DFT results

PBEsol run on half-Heusler TaFeSb, +1% biaxial strain in the (001) plane finished: computed band-gap energy = 0.82 eV; vs observed: unstrained TaFeSb (F-43m): band gap 0.53 eV (room-temperature FTIR reflectance)
rSCAN run on ordered Sr0.5Ca0.5FeBi2 (space group P4mm, no. 99) (remark: not the ground state; doubtful) finished: electronic density of states near the Fermi level (within about 0.2 eV) = 0.680 states/eV per atom
PBEsol run on ordered AlP0.5Sb0.5 (space group R3m, no. 160), at 2 GPa finished: isotropic shear modulus μ (Hill approximation) = 35.22 GPa, Young's modulus (Voigt–Reuss–Hill average) = 91.17 GPa, second-order elastic constant C11 = 126.7 GPa, second-order elastic constant C12 = 48.69 GPa, second-order elastic constant C13 = 43.13 GPa
TPSS run on HfMoAs2O2 (space group C2/m, no. 12) (remark: doubtful: it includes the strain energy of another functional's geometry) finished: enthalpy of formation = -1.37 eV atom⁻¹
rigid-ion Morse (force field) run on TiGeO4 (space group F-43m, no. 216), at 1.5 GPa finished: lowest q = 0 optical phonon frequency ν_opt (minus sign if imaginary) = 54.49 cm^-1
PBEsol run on AlBP2 (space group P3m1, no. 156) finished: volume = 15.8 Å³/atom
rev-vdW-DF2 run on ordered In0.8Al0.2P0.8As0.2 (space group Imm2, no. 44) finished: computed smallest valence-to-conduction band gap at the same k-point = 0.462 eV
r2SCAN+rVV10 run on In2SeS (space group P-6m2), -1% biaxial strain in the (0001) plane finished: volume = 27.7 Å³/atom